Task: estimate the r²SCAN result for BaPd₂InSn (103) [P4/nmm, tetragonal].
Answer: work function 3.40 eV

Q: What does HSE06 give for SrAl2SiO3N2 [P212121]?
A: The computed least direct gap is 5.29 eV.

Task: estimate the r2SCAN+rVV10 result for PbAc₂I₂ [R3̄m, rhombohedral].
Answer: volume 44.5 Å³/atom

Task: estimate the r²SCAN result for Nd₃Cu₃Bi₄ [I4̄3d, cubic] (remark: 4f moments left out).
Answer: magnetic moment 0.00 μB/atom

Q: What does AFQMC on cohesion (against r2SCAN) give for Li₂Cd₂O₃ [C2/m, monoclinic]?
A: The correction by AFQMC to the cohesive energy is 0.00 eV per atom.

Task: estimate the r2SCAN+rVV10 result for NbNiAs2 [Pnma].
Answer: bulk modulus 164 GPa

Q: What does r2SCAN+U give for α-Gd₂Mo₃O₁₂ (remark: the magnetic order is undecided)?
A: The largest atomic moment is 6.88 μB, the magnetisation is 0.70 T and the lead of parallel spins over the best other order is 0.0 meV per magnetic atom.

Task: estimate the r²SCAN result for Sr₂Nb₂O₇ [Cmcm, orthorhombic].
Answer: bulk modulus 131 GPa

Q: What does r²SCAN give for KSbP2S6 [P21]?
A: The density is 2.69 g/cm³, the energy above competing phases is -25 meV/atom and the cohesive energy is 3.37 eV/atom.

Task: estimate the derived from the RPA on the volume (on r2SCAN's orbitals) result for Ni9SiSb2 [P4/mmm].
Answer: density by the RPA 9.06 g/cm³

Task: estimate the AFQMC on the volume (with the RPA's size correction) result for AgGa₂AsSe₂ [I4̄m2, tetragonal].
Answer: bulk modulus by AFQMC 64 GPa, volume by AFQMC 23.92 Å³ per atom and correction by AFQMC to the volume 0.2 %

Q: What does r²SCAN give for elpasolite Rb2KScF6 [Fm-3m]?
A: The volume is 18.4 Å³/atom.
In experiments on it, the volume is 18.34 Å³/atom (300 K, diffraction).

Task: estimate the r²SCAN result for Cl [Cmce, orthorhombic].
Answer: electronic permittivity by r2SCAN 4.00

Task: estimate the the RPA on formation and cohesion (on r2SCAN's orbitals) result for GeSi₂O₆ [C2/c, monoclinic].
Answer: formation energy by the RPA -2.62 eV per atom and cohesive energy by the RPA 5.68 eV per atom

Q: What does r2SCAN+U give for Cu3ScO6 [Cmmm]?
A: The computed least direct gap is 0.66 eV.

Q: What does r²SCAN give for Ca3Si4 [P63/m]?
A: The formation energy is -0.53 eV/atom.
Measurements on it find a formation enthalpy of -284.2 kJ/mol (powder, 298 K, Knudsen effusion mass spectrometry and microbalance).

Task: estimate the PBEsol result for Zr₆CoAl₂ [P6̄2m, hexagonal].
Answer: formation energy -0.35 eV/atom

Task: estimate the optB86b-vdW result for Ba2Hg [I4/mmm].
Answer: density 6.11 g/cm³, energy above competing phases -8 meV/atom and states at Fermi level 1.07 per eV per atom

Task: estimate the r²SCAN result for BiRu2O6 [P-31m].
Answer: bulk modulus 145 GPa

Task: estimate the r²SCAN result for Ag₂CuPS₄ [I4̄, tetragonal].
Answer: volume 19.9 Å³/atom

Task: estimate the PBEsol result for HfZrC [Imma, orthorhombic].
Answer: volume 16.5 Å³/atom

Q: What does r²SCAN give for dolomite-type SrMg(CO₃)₂?
A: The density is 3.36 g/cm³, the energy above competing phases is 10 meV/atom and the cohesive energy is 5.91 eV/atom.

Task: estimate the r²SCAN result for Fe₁₅Ir [Pm3̄m, cubic].
Answer: density 8.94 g/cm³, energy above competing phases 0 meV/atom, cohesive energy 4.87 eV/atom and states at Fermi level 0.73 per eV per atom

Q: What does r²SCAN give for YNiSb (110) [F4̄3m, cubic] (spin-unpolarized)?
A: The surface energy is 1.36 J/m2.

Q: What does r2SCAN+rVV10 give for ErPbH [P6̄m2, hexagonal]?
A: The volume is 19.1 Å³/atom.

Task: estimate the r2SCAN+rVV10 result for SrAg₂SiS₄ (010) [I222, orthorhombic].
Answer: ionization potential 5.26 eV

Task: estimate the r2SCAN+rVV10 result for chalcopyrite ZnSnP₂ (111) [I4̄2d, tetragonal] (remark: may be polar).
Answer: surface energy 1.11 J/m2

Q: What does r²SCAN give for Mn5Fe5Si6 [Amm2]?
A: The density is 6.24 g/cm³, the energy above competing phases is 10 meV/atom, the cohesive energy is 4.56 eV/atom and the states at Fermi level is 0.55 per eV per atom.

Task: estimate the r2SCAN+rVV10 result for CaCoB (001) [P4/nmm, tetragonal] (spin-unpolarized).
Answer: surface energy 0.66 J/m2

Q: What does r²SCAN give for MnNi4 [I4/m]?
A: The shear modulus is 90 GPa and the Young's modulus is 234 GPa.
In the lab, MnNi4 (alloy, Fm-3m) shows a Young's modulus of 191 GPa (nanoindentation).

Task: estimate the r²SCAN result for Zr₄CN₃ [R3̄m, rhombohedral].
Answer: computed band gap 0.00 eV

Task: estimate the r²SCAN result for Nb₃Fe₈Al [P3m1, trigonal] (remark: the magnetic order is undecided).
Answer: magnetic moment 1.35 μB/atom